{"compound": "rocksalt TaC", "space_group": "Fm-3m, cubic", "system": "+1.5% uniaxial strain along [001]", "method": "PET-MAD-S 1.6 (machine-learned potential)", "cell volume per atom [Å³ per atom]": 11.2, "experimental value": "unstrained TaC (Fm-3m): volume = 11.04 Å³/atom (diffraction)"}
{"compound": "monoclinic ordered Ge0.4Si0.6", "space_group": "C2/m, monoclinic", "method": "GFN1-xTB (tight binding)", "cell volume per atom [Å³ per atom]": 22.9}
{"compound": "orthorhombic Ru2Rh3CoAl6", "space_group": "Pmmm, orthorhombic", "system": "-3% uniaxial strain along [001]", "method": "r²SCAN", "cell volume per atom [Å³ per atom]": 12.7}
{"compound": "tetragonal BaSrZr2O6", "space_group": "P4/mmm, tetragonal", "method": "GGA-PBE", "cell volume per atom [Å³ per atom]": 14.8}
{"compound": "cubic YP", "space_group": "F-43m, cubic", "method": "GGA-PBEsol", "cell volume per atom [Å³ per atom]": 30.1, "experimental value": "YP (Fm-3m): volume = 22.57 Å³/atom (diffraction)"}
{"compound": "GeTiCSn", "space_group": "P3m1", "method": "GGA-PBE", "cell volume per atom [Å³ per atom]": 18.9}
{"compound": "orthorhombic BaTiO3", "space_group": "Amm2, orthorhombic", "system": "+1.2% biaxial strain in the (100) plane", "method": "revPBE", "cell volume per atom [Å³ per atom]": 14.1, "experimental value": "unstrained BaTiO3 (Amm2): volume = 12.87 Å³/atom (diffraction)"}
{"compound": "Hf2Ti5N7", "space_group": "C2/m", "system": "C2/m order with 48% unlike pairs", "method": "GFN1-xTB (tight binding)", "cell volume per atom [Å³ per atom]": 9.4}